GGA-PBEsol gives intermetallic ScInGaAl in Pmmm, no. 47 a volume per atom of 18.5 Å^3/atom.
HSE predicts that intermetallic Hf₄IrAu in P4/mmm, no. 123 (+1% uniaxial deformation along [001]) has a volume per atom of 19.7 Å^3/atom.
SOGGA11 gives InGaZnO4 in R3m (+1% biaxial strain in the (10-10) plane) a volume per atom of 12.2 Å^3/atom.
r²SCAN gives Ag2PbSnS2Se2 in C2 a volume per atom of 26.2 Å^3/atom.
mBEEF predicts that Y3PdAg2 in P4/mmm has a volume per atom of 23.2 Å^3/atom.
LDA predicts that ZnScAlSe3Te in P1 has a volume per atom of 25.6 Å^3/atom.
GGA-PBEsol gives intermetallic AgAu₅In in Cm, no. 8 a volume per atom of 17.5 Å^3/atom.
HSE gives nickel monoboride in I4₁/amd, no. 141 a volume per atom of 7.8 Å^3/atom. Measurements on NiB (Cmcm) find a volume of 8.02 Å³/atom (diffraction).
r²SCAN gives BiSbTi₄O₁₁ in Cm, no. 8 a volume per atom of 12.1 Å^3/atom.
r²SCAN+D3(BJ) predicts that Ga₂Se₂S in Cm, no. 8 ((100) in-plane biaxial strain of -3%) has a volume per atom of 21.3 Å^3/atom.
r²SCAN+D3(BJ) predicts that strontium scandium bismuth oxide (Sr₂ScBiO₆) in I4/m, no. 87 has a volume per atom of 13.7 Å^3/atom.
GGA-PBEsol predicts that MgCd5S6 in P3m1 has a volume per atom of 24.4 Å^3/atom.
HSE gives stannite MnCu₂GeSe₄ a volume per atom of 22.8 Å^3/atom.
LDA gives intermetallic CaAg₂Cu₄ in I4/mmm, no. 139 a volume per atom of 15.1 Å^3/atom.
LDA predicts that TaAl in P213 has a volume per atom of 16.5 Å^3/atom.
HISS+SOC predicts that MgCu₂SiSe₂Te₂ in C2, no. 5 has a volume per atom of 24.8 Å^3/atom.
LDA predicts that ordered Mg₀.₂Cd₀.₂Zn₀.₆S₀.₂Se₀.₈ in Cm, no. 8 has a volume per atom of 23.0 Å^3/atom.
GGA-PBEsol gives CSiGe₂ in Pmm2, no. 25 a volume per atom of 15.8 Å^3/atom.
GGA-PBEsol predicts that CdLiPTe₄ in I-4, no. 82 (-2.4% uniaxial deformation along [110]) has a volume per atom of 32.1 Å^3/atom.
HSE12 predicts that intermetallic SrAu₂Al₃ in P6/mmm, no. 191 has a volume per atom of 19.9 Å^3/atom.
PET-OMAD-S (machine-learned potential) gives In4Al2PSb5 in P3m1 a volume per atom of 31.0 Å^3/atom.
HISS+SOC predicts that BaCu2Se2 in P-3m1 has a volume per atom of 23.1 Å^3/atom. In the lab, BaCu2Se2 (Pnma) shows a volume of 21.78 Å³/atom (diffraction).
r²SCAN-L gives V₂CO in P4/mmm, no. 123 (remark: not the ground state; doubtful) a volume per atom of 9.4 Å^3/atom.
GGA-PBEsol predicts that ordered In₀.₇₅Al₀.₂₅Bi in Pm, no. 6 has a volume per atom of 36.3 Å^3/atom.
MS1 predicts that intermetallic Nb₂Ta in C2/m, no. 12 (+1% uniaxial deformation along [100]) has a volume per atom of 17.8 Å^3/atom.
r²SCAN+D3(BJ) gives KNaLiVSe4 in I-4 a volume per atom of 26.5 Å^3/atom.
HISS gives ordered Nb₀.₅Ta₀.₅Mo₂ in P3m1, no. 156 a volume per atom of 16.1 Å^3/atom.
PET-MAD-S 1.6+D3(BJ) (machine-learned potential) gives gallium aluminum nitride (GaAl₂N₃) in Imm2, no. 44 a volume per atom of 10.7 Å^3/atom.
PET-MAD-S 1.6 (machine-learned potential) predicts that PbLi₂GeS₃Se in Cm, no. 8 ((010) in-plane biaxial strain of -2%) has a volume per atom of 21.3 Å^3/atom.
HSE predicts that D022 niobium trialuminide (-1.5% uniaxial deformation along [100]) has a volume per atom of 15.6 Å^3/atom.
HSEsol gives intermetallic SrPd₂In in P6₃/mmc, no. 194 (+1% uniaxial deformation along [11-20]) a volume per atom of 23.2 Å^3/atom.
r²SCAN gives intermetallic MgPt₂Co in C2/m, no. 12 a volume per atom of 14.4 Å^3/atom.